First-principles data

GFN1-xTB (tight binding) predicts that HfSi₅N₈ (#6) ((001) plane strained biaxially by +2.4%) has a volume per atom of 12 A^3/atom.

DFT-PBE predicts that LiH2OCl (Cmcm) (+1.5% biaxial strain in the (100) plane) has a volume per atom of 12 A^3/atom. Experiment gives unstrained LiH2OCl (Cmcm) a volume of 11.10 Å³/atom (diffraction).

SevenNet-0 (machine-learned potential) gives cesium fluorosilicate (#225) (external pressure of 5 GPa) a volume per atom of 17 A^3/atom.

GFN1-xTB (tight binding) gives SnGe₃Si₈ (#156) ([0001] axis strained uniaxially by -1%) a volume per atom of 23 A^3/atom.

PBE+D3(BJ)+SOC gives CsI (Fm-3m) (-3% biaxial strain in the (001) plane) a volume per atom of 54 A^3/atom. Experimentally, unstrained CsI (Pm-3m) has a volume of 47.62 Å³/atom (diffraction).

DFT-PBEsol predicts that Ga₂B₃N₃As₂ (#8) (external pressure of 2 GPa) has a volume per atom of 11 A^3/atom.

vdW-DF-cx gives Al₄PAs₂Sb (#160) a volume per atom of 24 A^3/atom.

SevenNet-0+D3(BJ) (machine-learned potential) gives InScGa₆N₈ (#166) a volume per atom of 10 A^3/atom.

MEAM (force field) gives iron (#139) ((001) plane strained biaxially by -1%) a volume per atom of 12 A^3/atom. In experiments on unstrained Fe (Im-3m), the volume is 11.76 Å³/atom (298 K, diffraction).

rigid-ion Morse (force field) predicts that TiSi2O6 (C222) (-1.5% biaxial strain in the (001) plane) has a volume per atom of 15 A^3/atom.

PET-OMat-S (machine-learned potential) predicts that Nb2O5 (Pmm2) (-1.6% biaxial strain in the (010) plane) has a volume per atom of 13 A^3/atom. In the lab, unstrained Nb2O5 (C2/c) shows a volume of 11.91 Å³/atom (diffraction).

WC gives BaCaCu2O4 (Amm2) (at 4 GPa) a volume per atom of 14 A^3/atom.

DFT-PBEsol gives B20 iron monosilicide a volume per atom of 11 A^3/atom.

PET-OMat-S (machine-learned potential) gives titanium monosilicide (#65) ((010) plane strained biaxially by +1.5%) a volume per atom of 15 A^3/atom.

PET-OMat-S (machine-learned potential) predicts that BiSi2NbO8 (I-4m2) (+2.25% uniaxial strain along [001]) has a volume per atom of 12 A^3/atom.

SevenNet-l3i5 (machine-learned potential) gives Bi₄Ag₄Se₇S (#160) a volume per atom of 25 A^3/atom.